Ga2AlBN2As2 in #156 by PBE → density of states within about 0.2 eV of the Fermi level 0.092 states/eV per atom
HfSnS4 in #12 by PBE (remark: doubtful: it includes the strain energy of another functional's geometry) → formation energy -0.92 eV/atom
WMoO4 in P21/c by LAK (remark: doubtful) → density of states within about 0.4 eV of the Fermi level 0.328 states/eV per atom
Ga3PAs2 in #44, -2.25% uniaxial strain along [001] by HSE06@PBE → calculated smallest direct gap 1.322 eV
Sc3Al2N5 in #166 by PET-MAD-S 1.6 (machine-learned potential) → volume 10.1 Å³/atom
Zr5C2N3 in #12 by SevenNet-0 (machine-learned potential) → bulk modulus 232 GPa
Ge3Si3N8 in #143, +3% biaxial strain in the (11-20) plane by PET-OMAD-S (machine-learned potential) → volume 11.9 Å³/atom
Y2TaSbO8 in Cm by PBE → calculated band gap 3.26 eV
Zr3Al3C5 in #194, at 4.5 GPa by r²SCAN → volume 11.9 Å³/atom
ZrNbN2 in #187, +3.6% uniaxial strain along [11-20], other dimensions held by PBE → density of states within about 0.2 eV of the Fermi level 0.444 states/eV per atom, mean Fermi velocity 4.013 10⁵ m/s, energy relative to the unstrained cell 21.27 meV/atom, uniaxial stress, positive in tension 16.18 GPa
AlAs in #205 by PET-OMat-S (machine-learned potential) → shear modulus (Hill average) 36.93 GPa, Young's modulus (Hill average) 92.94 GPa, elastic constant C11 113.0 GPa, elastic constant C12 39.60 GPa, elastic constant C44 37.08 GPa, Poisson's ratio (Hill average) 0.258 [measured: AlAs (F-43m): shear modulus = 44 GPa, Young's modulus = 116 GPa, Poisson's ratio = 0.27]
AgLiSe in #123 by PBE (remark: without LO-TO splitting) → highest zone-center phonon 260 cm-1
NbMoGe2Si2 in #22, -0.75% uniaxial strain along [100] by r²SCAN → volume 14.9 Å³/atom
lime (CaO), +1% biaxial strain in the (001) plane by r2SCAN+D3(BJ)-ATM (remark: without LO-TO splitting) → highest zone-center phonon 305 cm-1 [measured: unstrained CaO (Fm-3m): highest zone-centre phonon = 295 cm⁻¹ (infrared dielectric response)]
zinc-blende CdTe in F-43m, +0.8% uniaxial strain along [001] by PBE → density 5.547 g/cm³, mean distance to the nearest neighbour 2.858 Å, shortest distance from Te to its first shell of neighbours 2.858 Å, longest distance from Te to its first shell of neighbours 2.858 Å, mean transverse strain -0.310 % [measured: unstrained CdTe (F-43m): density = 5.9 g/cm³ (298 K)]
TaMoCN in #160 by SevenNet-0 (machine-learned potential) → formation energy -0.51 eV/atom
ZrHfSi2 in #47 by PW91 → density of states within about 0.2 eV of the Fermi level 0.448 states/eV per atom, mean Fermi velocity 4.066 10⁵ m/s
Ti3WIrCu5 in #38 by r2SCAN+rVV10 → calculated band gap 0.00 eV
Al3GaPAs3 in #25 by r²SCAN (remark: doubtful: it includes the strain energy of another functional's geometry) → formation energy -0.60 eV/atom
Li2ZrWO6 in #146, -0.5% biaxial strain in the (0001) plane by vdW-DF-cx → hole mass (harmonic mean over directions) 2.148 m_e
CuAu-ordered CuInTe2 in #115 by revPBE → lowest optical phonon at the zone centre (negative if imaginary) 46.80 cm⁻¹
NaSr2SiI in #99, -2% uniaxial strain along [001] by r²SCAN → energy relative to the unstrained cell 1.846 meV/atom, uniaxial stress, positive in tension -0.564 GPa
GeSb2SeTe3 in #160 by vdW-DF (remark: doubtful: the gap is so narrow that the bands may be inverted) → electron effective mass 0.74 m_e
GeTi2O6 in C222 by LDA → calculated smallest direct gap 3.611 eV